Computed values

Compound & Space group & System & Method & Remark & Result & observed \\
\hline
triclinic PbSnCd₂PAs₃ & P1 & - & HSE06 & - & bulk modulus 54 GPa & - \\
orthorhombic Zn₄Mg₂S₅Se & Pmm2 & - & HSE06 & - & crystal density 4.416 g/cm³; mean distance to the closest neighbouring atom 2.547 angstrom; lattice parameter a 3.654 angstrom; unit-cell parameter b 5.160 angstrom; length of lattice vector c 10.96 angstrom; mean distance between the zinc site and the 6 closest atoms 2.572 angstrom & - \\
cubic SnGaFe & F4̄3m & - & PBEsol & not the ground state; doubtful & lowest zone-centre optic mode frequency (negative when imaginary) 159.0 cm-1 & - \\
Ti2SnSe6 & P-3m1 & on the lattice of Hf2SnSe6 & rVV10 & without LO-TO splitting & highest Γ-point phonon frequency 238 cm-1 & - \\
tetragonal ordered Cd₀.₅Zn₀.₅Se₀.₂₅Te₀.₇₅ & P4̄m2 & - & PBEsol & - & bulk modulus 48 GPa & - \\
MgNiTh2N4 & Pmm2 & +1.5% shear strain between [001] and [100] & r²SCAN & - & theoretical band gap E_g 0.0 eV & - \\
orthorhombic CaBa₂S₃ & Immm & - & HSE06 & - & theoretical band gap E_g 3.1 eV & - \\
cubic AlAuZr & F4̄3m & - & PET-OMat-S (machine-learned potential) & - & bulk modulus 114 GPa & - \\
orthorhombic AlCd₂ & Cmmm & - & r²SCAN & - & density of states N(E) averaged over approximately E_F ± 0.2 eV 0.309 states/eV per atom & - \\
monoclinic Te₂SeSO₈ & Cm & +1% biaxial strain in the (010) plane & HLE16 & - & average electronic part of the relative permittivity 4.009; n_∞ (orientational average) 2.002 & - \\
hexagonal PtBaTe & P6̄m2 & - & PBEsol & doubtful & average Fermi velocity 3.191 10⁵ m/s & - \\
BaCu2HfSe4 & I222 & - & HSE06 & - & theoretical minimum direct band gap 2.308 eV & - \\
tetragonal InAl₂Rh & I4̄m2 & - & HSE06 & - & volume per atom 16 Å³ per atom & - \\
RbMgTlF4 & I4mm & - & HSE12 & - & theoretical minimum direct band gap 5.709 eV & - \\
trigonal Pd₂LaCaAs₂ & P3̄m1 & - & PBEsol & - & Voigt–Reuss–Hill shear modulus 35.78 GPa; Hill-averaged Young's modulus 94.30 GPa; C11 177.7 GPa; C12 109.0 GPa; C13 43.13 GPa; C33 98.21 GPa & - \\
tetragonal GeS₂ & P4₁2₁2 & - & LDA & - & volume per atom 21 Å³ per atom & GeS2 (I-42d): volume = 22.88 Å³/atom (diffraction) \\